Computed values

We ran PBEsol on SiGe3C4 (space group No. 215) (-3% biaxial strain in the (111) plane) and found that its atomic volume is 10.9 Å^3/atom.
When Rb2AgMnF6 (space group No. 225) (+0.8% uniaxial strain along [111]) is calculated with PBEsol, the atomic volume is 15.8 Å^3/atom.
We ran LDA on Sn2OF2 (space group No. 12) (remark: doubtful: the cell may not be fully relaxed) and found that its atomic volume is 17.0 Å^3/atom. When Sn2OF2 (C2/m) is measured, the volume is 18.87 Å³/atom (diffraction).
When Ag2ClBr (space group P3m1) is calculated with vdW-DF-C09, the atomic volume is 27.9 Å^3/atom.
When SiC (space group No. 6) is calculated with PET-MAD-S 1.6 (machine-learned potential), the atomic volume is 10.5 Å^3/atom. Experiment gives SiC (R3m) a volume of 10.34 Å³/atom (diffraction).
When Hf2Ti2CN3 (space group R-3m) (+4.5% uniaxial strain along [0001]) is calculated with PBE, the atomic volume is 11.2 Å^3/atom.
We ran PBEsol on AlCu (space group No. 129) and found that its atomic volume is 13.3 Å^3/atom. In the lab, AlCu (C2/m) shows a volume of 14.03 Å³/atom (diffraction).
We ran PBE on wurtzite BeSe (space group No. 186) and found that its atomic volume is 17.4 Å^3/atom.
When CoNi3Ge4 (space group Pm) (-1% uniaxial strain along [001]) is calculated with PET-OMat-S (machine-learned potential), the atomic volume is 13.5 Å^3/atom.
We ran PBE+U on SnZnO2 (space group P-4m2) and found that its atomic volume is 15.4 Å^3/atom.
We ran r²SCAN+SOC on wurtzite CdSe (space group P63mc) and found that its atomic volume is 28.8 Å^3/atom. Measurements on it find a volume of 28.05 Å³/atom (diffraction).
We ran TPSS on Al2AsSb (space group No. 123) (at 1 GPa) and found that its atomic volume is 20.9 Å^3/atom.
When Ga3Al2Sb3As2 (space group R3m) is calculated with LDA, the atomic volume is 25.8 Å^3/atom.
We ran PBEsol on CoNi3Cu2Sn6 (space group No. 164) and found that its atomic volume is 17.1 Å^3/atom.
When Cu3Al5 (space group No. 6) (+1% uniaxial strain along [100]) is calculated with MACE-MPA-0 (machine-learned potential), the atomic volume is 14.3 Å^3/atom.
We ran PBEsol on Ti2Nb3CrN6 (space group No. 156) and found that its atomic volume is 9.7 Å^3/atom.
When Si4GeC3 (space group No. 215) (-3% biaxial strain in the (001) plane) is calculated with PBE, the atomic volume is 12.4 Å^3/atom.
We ran SevenNet-0 (machine-learned potential) on high quartz (SiO2) (at 4 GPa) and found that its atomic volume is 13.6 Å^3/atom. When SiO2 (P6222) at ambient pressure is measured, the volume is 13.23 Å³/atom (diffraction).
When Ga2AlN3 (space group No. 156) (+1% biaxial strain in the (0001) plane) is calculated with PBE, the atomic volume is 11.6 Å^3/atom.
We ran PBEsol on HfMoN2 (space group No. 164) and found that its atomic volume is 10.7 Å^3/atom.
When YSc2N3 (space group No. 12) (+0.75% uniaxial strain along [010]) is calculated with LDA, the atomic volume is 12.0 Å^3/atom.
When ZrTiO4 (space group No. 11) is calculated with PBE, the atomic volume is 12.0 Å^3/atom.
We ran PBE on CuIn5O8 (space group No. 216) (+0.5% uniaxial strain along [001]) and found that its atomic volume is 13.8 Å^3/atom.
We ran AM05 on FeNi (space group No. 221) and found that its atomic volume is 11.0 Å^3/atom. In experiments on FeNi (P4/mmm), the volume is 11.49 Å³/atom (diffraction).